## Ca2Ir3Al (space group No. 166)
r2SCAN meta-GGA results
elastic constant C11: 240 GPa
elastic constant C12: 128 GPa
elastic constant C13: 87.6 GPa
elastic constant C33: 231 GPa
elastic constant C44: 46.9 GPa
elastic constant C14: 7.7 GPa

## C5H9LuN2O8 (space group No. 20)
r2SCAN+rVV10 results
average volume per atom: 9.9 Å3/atom
measured: volume = 10.09 Å³/atom (293 K, diffraction)

## Ca3In4Ge2 (space group No. 189)
r2SCAN meta-GGA results
shortest In–Ge bond length: 2.84 angstrom
first-neighbor distance r(In–In): 3.02 angstrom
shortest Ca–In bond length: 3.18 angstrom

## ScCr2GeS6 (space group R3)
r2SCAN meta-GGA results
unscreened plasma frequency: 0.99 eV
√⟨v_F²⟩: 1.93 ×10⁵ m/s
electrical resistivity times electron MFP: 107 ×10⁻¹⁶ Ω m²
lowest Drude plasma frequency: 0.98 eV
maximum Drude plasma frequency: 1.01 eV
ρλ along the most favorable axis: 98.6 ×10⁻¹⁶ Ω m²

## Nd2Br5 (space group No. 11)
r2SCAN+rVV10 results
remark: 4f levels left out
energy above the convex hull: 0.0 meV per atom
mass density: 5.33 g/cm3
net non-4f magnetic moment: 0.00 μB per formula unit

## C2HCl5 (space group No. 14)
r2SCAN+rVV10 shifted to the HSE06 gap results
E_onset (direct absorption, α = 1/μm): 6.43 eV
calculated onset energy in excess of the band gap Eg: 0.25 eV
E_onset (direct absorption, α = 10/μm): 6.64 eV
absorption coefficient at 589 nm from direct transitions: 0.00 per μm
theoretical maximum power conversion efficiency of a 0.5 μm thick solar cell from direct absorption: 0.0 %

## C14H10CuN2O11Sr (space group P-1)
HSE06 hybrid DFT results
calculated Eg (direct): 3.53 eV

## V2N (space group Pbcn)
r2SCAN meta-GGA results
shortest V–N bond length: 1.98 angstrom